DFT results

zinc blende boron nitride by LDA -> computed min. direct gap 8.883 eV [observed: BN (hexagonal layered, P63/mmc): smallest direct gap 6.36 eV (film, 300 K, photocurrent excitation spectroscopy)]
delafossite copper indium oxide in R$\bar{3}$m by HSEsol -> computed min. direct gap 2.560 eV
zinc-blende SrO in F-43m by HSE06@PBE -> computed min. direct gap 4.979 eV [observed: SrO (NaCl structure, Fm-3m): smallest direct gap 5.79 eV (2 K, at X)]
ordered Sr$_{0.5}$Ca$_{0.5}$Br$_2$ in P4/nmm, keeping the SrPbBr$_4$ lattice by HSE06@PBE -> computed min. direct gap 4.216 eV
Cd2SSe in P-4m2, +1% uniaxial strain along [100] by HSE06@PBE -> computed min. direct gap 1.486 eV
YScN2 in P3m1 by HSE06 -> computed min. direct gap 1.699 eV
wurtzite lithium chloride, under an applied pressure of 4 GPa by r2SCAN -> computed min. direct gap 7.070 eV [observed: LiCl (NaCl structure, Fm-3m) at ambient pressure: band gap 9.5 eV (approximate value)]
silicon by HSE06 -> computed min. direct gap 3.342 eV [observed: smallest direct gap 3.4 eV (298 K, at Γ)]
orthorhombic zinc silicon nitride, under an applied pressure of 5 GPa by PBE0@PBE -> computed min. direct gap 6.110 eV
SnSSe, two-dimensional (2D) nanosheet by PW91 -> computed min. direct gap 1.396 eV
rock-salt CsBr in Fm-3m by HSE06@PBE -> computed min. direct gap 5.557 eV [observed: CsBr (Pm-3m): band gap 7.3 eV]
2H beta-gallium selenide, under an applied pressure of 0.5 GPa by HSE06@PBE -> computed min. direct gap 1.604 eV [observed: GaSe (P63/mmc) at ambient pressure: smallest direct gap 1.97 eV (powder, diffuse reflectance)]
BaH2GeO4 in I-42d, on the lattice of SrH2GeO4 by r2SCAN -> computed min. direct gap 5.528 eV
rutile germanium dioxide in P4$_2$/mnm, Pnnm starting model by GW (G0W0@PBE) -> computed min. direct gap 3.297 eV [observed: band gap 4.6 eV (rutile)]
Sc2AlIn3N6 in C2/m by GW (G0W0@PBEsol) -> computed min. direct gap 3.105 eV
Hf3N2O3 in Cmcm by PBE0@PBE -> computed min. direct gap 5.544 eV